DFT results

Formula & Space group & Case & Method & Mean atomic volume [A^3/atom] & experiment \\
\hline
triclinic Ag$_{2}$HgCl$_{3}$I & P1, #1 & - & PET-OMat-S (machine-learned potential) & 33 & - \\
TaNb3Ni2 & Amm2 & - & MACE-MPA-0 (machine-learned potential) & 16 & - \\
TiRu5 & Cmmm & - & HSE03 & 14 & - \\
YPt2Ga3 & P6/mmm & - & PET-MAD-S 1.6 (machine-learned potential) & 17 & - \\
triclinic RbMgAsBr$_{5}$Cl & P1, #1 & - & r2SCAN & 34 & - \\
cubic Sc$_{3}$MgO & Pm$\bar{3}$m, #221 & - & vdW-DF-C09 & 18 & - \\
huanzalaite (MgWO$_{4}$) & - & under biaxial strain of +2% in the (001) plane & PBEsol & 11 & unstrained MgWO4 (P2/c): volume 11.00 Å³/atom (diffraction) \\
Ag3AsO4 & P-43n & +2% biaxial strain in the (001) plane & r2SCAN & 15 & unstrained Ag3AsO4 (P-43n): volume 14.31 Å³/atom (diffraction) \\